Computed values

## ScNbO4 (C2/c)
DFT (PBEsol) results
elastic Debye temperature θ$_{D}$: 495.8 K

## MgGeO$_{3}$ (C2/m, no. 12), in the MgSiO$_{3}$ lattice
hybrid DFT (HSE06) results
theoretical lowest direct bandgap: 5.221 eV
observed: unstrained MgGeO3 (Pbca): optical gap = 5.68 eV (polycrystal, 295 K, diffuse reflectance)

## NbAu (Cmme, no. 67)
hybrid DFT (HSE06) results
N(E) within ~0.2 eV of E$_{F}$: 0.550 states/eV per atom
Fermi-surface average of v$_{F}$: 5.642 10⁵ m/s

## ScInY$_{2}$N$_{4}$ (C2/m, no. 12)
hybrid DFT (HSE06) results
compression modulus: 184 GPa

## CuVN$_{2}$ (R$\bar{3}$m, no. 166)
DFT (r2SCAN) results
remark: doubtful
enthalpy of formation: -0.23 eV atom⁻¹

## Cu$_{2}$Sn (Fm$\bar{3}$m, no. 225)
DFT (PBEsol) results
V/N: 17.6 Å^3/atom

## Sr$_{2}$SiO$_{4}$ (Fddd, no. 70)
r2SCAN+D3(BJ)-ATM results
enthalpy of formation: -3.29 eV atom⁻¹
observed: Sr2SiO4 (orthorhombic, Pnma): formation enthalpy = -2305 kJ/mol, or -3.413 eV/atom (298 K)

## L10 AuCu, -0.8% [001] uniaxial strain
N12 results
N(E) within ~0.2 eV of E$_{F}$: 0.285 states/eV per atom

## CoPt$_{8}$ (I4/mmm, no. 139), at 10 GPa
LDA (VWN) results
N(E) within ~0.2 eV of E$_{F}$: 1.404 states/eV per atom
spin polarisation near the Fermi level: -34.24 %
maximum site-projected spin moment: 2.031 Bohr magnetons

## NbP (Cmcm, no. 63)
hybrid DFT (HSE06) results
min. optical phonon freq. at Γ (imag. as negative): 96.06 1/cm

## Zn$_{4}$OTe$_{3}$ (P$\bar{4}$3m, no. 215), +3% isotropic strain within the (001) plane
hybrid DFT (HSE06) results
remark: without LO-TO splitting
maximum zone-center phonon frequency (no LO-TO splitting): 319 1/cm

## Sc$_{4}$AsSe$_{3}$ (Cmmm, no. 65), +2% isotropic strain within the (001) plane
hybrid DFT (HSE06) results
min. optical phonon freq. at Γ (imag. as negative): 82.07 1/cm

## A15 Nb$_{3}$Sb, at 2 GPa
DFT (r2SCAN) results
unit-cell parameter a: 5.259 angstrom
density: 9.145 g/cc
mean NN distance: 2.707 angstrom
minimum distance from Nb to its nearest neighbors: 2.629 angstrom
longest Nb–X distance (X = first-shell neighbor): 3.220 angstrom
dilatation ΔV/V: -1.076 %
observed: Nb3Sb (β-W, Pm-3n) at ambient pressure: a = 5.264 Å, density = 9.126 g/cm³

## HfTi4S10 (C2/m), +1.6% biaxial strain in the (001) plane, other dimensions held
hybrid DFT (HSE06) results
theoretical lowest direct bandgap: 1.101 eV

## ZnGeO$_{3}$ (Amm2, no. 38), +1.6% [010] uniaxial strain
DFT (r2SCAN) results
static ε$_{r}$: 6.6

## Ba2AuIn3 (Cm), -3% biaxial strain in the (001) plane
hybrid DFT (HSE06) results
N(E) within ~0.2 eV of E$_{F}$: 0.575 states/eV per atom
strain-induced change in total energy: 14.14 meV/atom
average in-plane stress (tensile positive): -2.428 GPa

## Mo$_{2}$GeSi$_{3}$ (P4mm, no. 99)
hybrid DFT (HSE06) results
min. optical phonon freq. at Γ (imag. as negative): 170.1 1/cm

## Na2TlNbO4 (I-42m)
MACE-MPA-0 (machine-learned potential) results
remark: doubtful: it relaxed to a cell whose proportions differ from the given one's by over 8%
min. optical phonon freq. at Γ (imag. as negative): 49.74 1/cm

## NaTlAg$_{2}$Te$_{2}$ (P$\bar{3}$m1, no. 164), in the NaTlAu$_{2}$Te$_{2}$ lattice
hybrid DFT (HSE06) results
theoretical band-gap energy: 1.07 eV

## MgCdZn$_{3}$S$_{5}$ (R3m, no. 160), +2% isotropic strain within the (0001) plane
DFT (PBEsol) results
strain-induced change in total energy: 6.367 meV/atom
average in-plane stress (tensile positive): 2.391 GPa

## Ge$_{5}$SSe$_{3}$Te (R3m, no. 160)
hybrid DFT (HSE06) results
theoretical lowest direct bandgap: 0.860 eV

## Ta$_{2}$Nb$_{3}$VAsP$_{5}$ (Cm, no. 8)
hybrid DFT (HSE06) results
N(E) within ~0.4 eV of E$_{F}$: 0.186 states/eV per atom

## Be$_{2}$Zr (P6/mmm, no. 191)
HISS results
N(E) within ~0.2 eV of E$_{F}$: 0.434 states/eV per atom
Fermi-surface average of v$_{F}$: 6.079 10⁵ m/s

## Cs$_{3}$Na$_{3}$P$_{2}$ (R$\bar{3}$m, no. 166)
DFT (r2SCAN) results
electron effective mass m*: 0.20 mₑ

## cubic Y$_{2}$O$_{3}$ (Ia$\bar{3}$, no. 206)
hybrid DFT (HSE06) results
V/N: 14.8 Å^3/atom
observed: volume = 14.89 Å³/atom (diffraction)

## W$_{3}$Ta$_{8}$Mo (Immm, no. 71)
SG4 results
N(E) within ~0.4 eV of E$_{F}$: 0.944 states/eV per atom
energy relative to the composition-weighted average of WMo$_{3}$ and WTa$_{3}$ in their Fm$\bar{3}$m forms: -40.69 meV/atom

## pyrite-type GeN$_{2}$ (Pa$\bar{3}$, no. 205), +1% isotropic strain within the (001) plane
DFT (PBEsol) results
static ε$_{r}$: 16.5

## TlK$_{4}$CuO$_{2}$S (P4/mmm, no. 123)
hybrid DFT (HSE06) results
V/N: 27.2 Å^3/atom

## Ge$_{3}$Ga$_{3}$Sb$_{3}$Se$_{2}$S (P31m, no. 157)
DFT (LDA) results
remark: doubtful: it relaxed to a cell whose proportions differ from the given one's by over 8%
V/N: 25.2 Å^3/atom

## HfTi3C2As2 (P3m1)
HSEsol+SOC results
theoretical band-gap energy: 0.00 eV

## Ti$_{3}$S$_{3}$SeTe$_{2}$ (P31m, no. 157)
r2SCAN+D3(BJ)-ATM results
N(E) within ~0.2 eV of E$_{F}$: 0.331 states/eV per atom

## Cd$_{6}$S$_{5}$Te (P3m1, no. 156)
hybrid DFT (HSE06) results
theoretical lowest direct bandgap: 0.705 eV